## CdI2-type hafnium diselenide, ε_[0001] = +1%, uniaxial
HSE06+D3(BJ) results
calculated band gap Eg: 1.16 eV
experimental value: unstrained HfSe2 (1T octahedral layered, P-3m1): band gap = 1.13 eV

## Hf2CO in P4/mmm, tetragonal
DFT-HSE06 results
lowest zone-center optical phonon frequency (negative if imaginary): 137.6 1/cm

## Li2HgSe2 in I4/mmm, tetragonal
DFT (LDA) results
calculated smallest direct gap: 0.496 eV

## scandium(III) selenide in Immm, orthorhombic
DFT-r2SCAN results
remark: without LO-TO splitting
highest phonon wavenumber at q = 0 (without LO–TO splitting): 280 1/cm

## Sr3ZnO4 in Cmmm, orthorhombic
DFT-r2SCAN results
average volume per atom: 15.6 Å³/atom

## AgMgSn in I4mm, tetragonal
PBEsol+SOC results
remark: doubtful
electronic density of states near the Fermi level (within about 0.2 eV): 0.366 states/eV per atom
average Fermi velocity: 10.29 10⁵ m/s

## BaAsO3 in Fm-3m, cubic
DFT (LDA) results
formation energy per atom: -2.31 eV atom⁻¹

## Cu3AlS4 in I-42m, tetragonal, ε_[001] = +1.5%, uniaxial
DFT-r2SCAN results
remark: without LO-TO splitting
highest phonon wavenumber at q = 0 (without LO–TO splitting): 428 1/cm

## MoAl4 in I4/m, tetragonal
PBEsol+DMFT results
largest lasting magnetic moment of any d shell in the paramagnetic regime: 0.193 μB
largest instantaneous d-shell moment m_inst: 1.714 μB
quasiparticle mass renormalization: 1.101

## MgZrN2 in R-3m, rhombohedral, biaxially strained by +2% in the (0001) plane, cell otherwise fixed
DFT-HSE06 results
calculated band gap Eg: 2.10 eV

## Hg2Ga2S3Se in Cm, monoclinic, using the In2Ga2S3Se cell parameters
DFT-r2SCAN results
electronic density of states near the Fermi level (within about 0.2 eV): 0.414 states/eV per atom

## Sn4SSeTe2 in R3m, rhombohedral, at 3 gigapascals
DFT-PBEsol results
remark: without LO-TO splitting
highest phonon wavenumber at q = 0 (without LO–TO splitting): 202 1/cm

## MgSn in P-6m2, hexagonal
DFT-r2SCAN results
electronic density of states near the Fermi level (within about 0.2 eV): 0.442 states/eV per atom
direction-averaged ωp: 9.413 eV
ħω_p,ab: 9.996 eV
Drude ħω_p (c-axis component): 8.124 eV
⟨ρλ⟩ (orientational average): 7.862 10⁻¹⁶ Ω m²
basal-plane resistivity scaling figure of merit (ρ0λ): 7.231 10⁻¹⁶ Ω m²

## MgCd2S2Se in Imm2
DFT-HSE06 results
calculated band gap Eg: 2.44 eV

## Pb2Si3Ge5 in R3m, rhombohedral
MS2 results
electronic density of states near the Fermi level (within about 0.2 eV): 0.119 states/eV per atom

## CaCdAg4 in F-43m
DFT-PBEsol results
average volume per atom: 19.7 Å³/atom

## Co2AlSi2 in P-3m1, trigonal, +0.75% isotropic strain within the (10-10) plane
DFT-PBEsol results
remark: without LO-TO splitting
highest phonon wavenumber at q = 0 (without LO–TO splitting): 423 1/cm

## RbPtO6I in P312
MACE-MPA-0 (machine-learned potential) results
formation energy per atom: -0.89 eV atom⁻¹

## Mg3MoP4 in Pmn21, +1% uniaxial strain along [100], other dimensions held
DFT-HSE06 results
lowest zone-center optical phonon frequency (negative if imaginary): 61.89 1/cm

## orthorhombic magnesium silicon nitride, -0.8% isotropic strain within the (001) plane
DFT-PBEsol results
average volume per atom: 10.5 Å³/atom

## H2CdO2 in Cm, +2% biaxial strain in the (001) plane
BEEF-vdW results
average volume per atom: 11.0 Å³/atom
experimental value: unstrained H2CdO2 (Cm): volume = 9.85 Å³/atom (diffraction)

## K2NaAgO2 in P-4m2, tetragonal
DFT-HSE06 results
calculated band gap Eg: 1.98 eV

## In2GaAsPSb in Cm, monoclinic
DFT-HSE06 results
calculated smallest direct gap: 0.460 eV
reciprocal of the direction-averaged inverse hole effective mass: 0.091 m0

## Zr2Ti2BiSb in I4mm, tetragonal
DFT-r2SCAN results
lowest zone-center optical phonon frequency (negative if imaginary): 71.87 1/cm